V2O5 (vanadium(V) oxide) in C2/m
functional: r²SCAN+rVV10
volume: 12.3 Å³/atom
observed: volume 12.42 Å³/atom (diffraction)

Bi4GeS7 in P-3m1
functional: r²SCAN+rVV10
volume: 25.1 Å³/atom

WCa3N4 in Pnma
functional: DFT-r2SCAN
volume: 15.5 Å³/atom

PdZrAs in P-62m
functional: DFT-r2SCAN
volume: 17.3 Å³/atom
observed: PdZrAs (Pmmn): volume 16.72 Å³/atom (diffraction)

CrSbS3 (chromium antimony trisulfide) in Pnma
functional: r²SCAN+rVV10
volume: 20.3 Å³/atom

mullite-type Mn2BiO5
functional: r²SCAN+U
volume: 11.7 Å³/atom
observed: volume 11.59 Å³/atom (diffraction)

ScB2C2 in Pbam
functional: DFT-r2SCAN
volume: 9.2 Å³/atom

BeZn2O3 in Imm2
functional: DFT-r2SCAN
volume: 9.9 Å³/atom